{"compound": "Ta₂Nb₄As₃Bi₃", "space_group": "Cm, #8", "system": "-3% biaxial strain in the (100) plane", "method": "r2SCAN", "N(E) within ~0.4 eV of EF [states/eV per atom]": 0.408, "total energy per atom referenced to zero strain [meV per atom]": 29.24, "mean in-plane stress (negative in compression) [GPa]": -7.657}
{"compound": "FeTe", "space_group": "Cmcm, #63", "experiment": "FeTe (P4/nmm): ordered moment = 2 μB (for Fe, approximate value, slight excess Fe, neutron diffraction)", "method": "r2SCAN", "N(E) within ~0.4 eV of EF [states/eV per atom]": 0.721, "maximum site-projected spin moment [Bohr magnetons]": 2.185}
{"compound": "ordered FeCo₂Si₀.₂₅Ge₀.₇₅", "space_group": "Pm3̄m, #221", "method": "r2SCAN", "N(E) within ~0.4 eV of EF [states/eV per atom]": 0.315, "spin polarization P close to the Fermi level [%]": -1.90, "maximum site-projected spin moment [Bohr magnetons]": 3.126}
{"compound": "orthorhombic MnCoSi", "space_group": "Pnma, #62", "system": "+1% biaxial strain in the (001) plane", "experiment": "unstrained MnCoSi (TiNiSi type, Pnma): ordered moment = 3 μB (for Mn, approximate)", "method": "AM05", "N(E) within ~0.4 eV of EF [states/eV per atom]": 0.716, "spin polarization P close to the Fermi level [%]": -21.93, "maximum site-projected spin moment [Bohr magnetons]": 2.781}
{"compound": "MgScTi₄Ni₆", "space_group": "I4/mmm, #139", "system": "-2.4% uniaxial strain along [110]", "method": "WC", "N(E) within ~0.4 eV of EF [states/eV per atom]": 1.035}
{"compound": "Mo₁₀B₄AsP", "space_group": "I422, #97", "method": "PBEsol", "N(E) within ~0.4 eV of EF [states/eV per atom]": 0.662}
{"compound": "CoPtPdCu", "space_group": "P4mm", "system": "spins 120° spiral", "method": "AM05", "N(E) within ~0.4 eV of EF [states/eV per atom]": 1.240, "maximum site-projected spin moment [Bohr magnetons]": 1.762, "total energy relative to the calculation initialised with parallel magnetic moments [meV per Co atom]": 216.5}
{"compound": "Ti₄IrNiAl₆", "space_group": "Imm2, #44", "method": "HISS", "N(E) within ~0.4 eV of EF [states/eV per atom]": 0.421}
{"compound": "Tl-2212 (Ba₂CaCu₂Tl₂O₈)", "method": "PBEsol", "N(E) within ~0.4 eV of EF [states/eV per atom]": 0.152}
{"compound": "Ag₁₂Al₅In", "space_group": "P6̄2m, #189", "method": "r2SCAN", "N(E) within ~0.4 eV of EF [states/eV per atom]": 0.260}
{"compound": "VFe₅S₈", "space_group": "Pm, #6", "system": "at 5 GPa", "method": "PBEsol", "N(E) within ~0.4 eV of EF [states/eV per atom]": 0.685}
{"compound": "Ni₂AuIn", "space_group": "Pm3̄m, #221", "method": "r2SCAN", "N(E) within ~0.4 eV of EF [states/eV per atom]": 0.586, "energy relative to the Fm3̄m ordering [meV per atom]": 38.33}
{"compound": "ordered Al₀.₂₅Ga₀.₇₅SnSe", "space_group": "Pm, #6", "system": "on the lattice of AlGa3Sn4Te4", "method": "BEEF-vdW", "N(E) within ~0.4 eV of EF [states/eV per atom]": 0.169}
{"compound": "Ba₃La₆CoCu₂", "space_group": "P3̄1m, #162", "method": "vdW-DF-cx", "N(E) within ~0.4 eV of EF [states/eV per atom]": 1.568}
{"compound": "Sc₃YN₂", "space_group": "P6₃/mmc, #194", "system": "-2.4% biaxial strain in the (0001) plane", "method": "PBEsol", "N(E) within ~0.4 eV of EF [states/eV per atom]": 0.661, "total energy per atom referenced to zero strain [meV per atom]": 17.27, "mean in-plane stress (negative in compression) [GPa]": -7.365}
{"compound": "MnCu2Ga", "space_group": "P4/mmm", "method": "PBEsol", "N(E) within ~0.4 eV of EF [states/eV per atom]": 0.434, "maximum site-projected spin moment [Bohr magnetons]": 2.805}
{"compound": "V3CoN2", "space_group": "P63/mmc", "system": "on the lattice of V3ZnN2", "method": "PBEsol", "N(E) within ~0.4 eV of EF [states/eV per atom]": 0.914, "spin polarization P close to the Fermi level [%]": -9.83, "maximum site-projected spin moment [Bohr magnetons]": 1.314}
{"compound": "Fe₂Mo", "space_group": "P6₃/mmc, #194", "system": "-0.75% biaxial strain in the (11-20) plane", "method": "PBEsol", "N(E) within ~0.4 eV of EF [states/eV per atom]": 1.239, "spin polarization P close to the Fermi level [%]": 9.17, "maximum site-projected spin moment [Bohr magnetons]": 1.006, "total energy per atom referenced to zero strain [meV per atom]": 2.292, "mean in-plane stress (negative in compression) [GPa]": -3.910}
{"compound": "HfZr2PdNi3Sb4", "space_group": "Pm", "system": "+1.6% biaxial strain in the (001) plane", "method": "PBEsol", "N(E) within ~0.4 eV of EF [states/eV per atom]": 0.498, "total energy per atom referenced to zero strain [meV per atom]": 4.765, "mean in-plane stress (negative in compression) [GPa]": 2.507}
{"compound": "Ag₁₂In₃Sn", "space_group": "P4/mmm, #123", "method": "r²SCAN+D3(BJ)", "N(E) within ~0.4 eV of EF [states/eV per atom]": 0.281}
{"compound": "AgAu₇CuSn₂", "space_group": "Cm, #8", "method": "r²SCAN+SOC", "N(E) within ~0.4 eV of EF [states/eV per atom]": 0.311}
{"compound": "Mn₂AlB₂ MAB phase", "space_group": "Cmmm, #65", "system": "spins 120° spiral", "experiment": "Mn2AlB2 (Cmmm): ordered moment = 0.71 μB (for Mn, 1.6 K, neutron powder diffraction)", "method": "LDA", "N(E) within ~0.4 eV of EF [states/eV per atom]": 0.617, "maximum site-projected spin moment [Bohr magnetons]": 0.000}
{"compound": "Ca₅Cd₂", "space_group": "C2/c, #15", "method": "optPBE-vdW", "N(E) within ~0.4 eV of EF [states/eV per atom]": 0.995}
{"compound": "Nb₂MoAl₁₂", "space_group": "Cm, #8", "method": "LDA", "N(E) within ~0.4 eV of EF [states/eV per atom]": 0.458}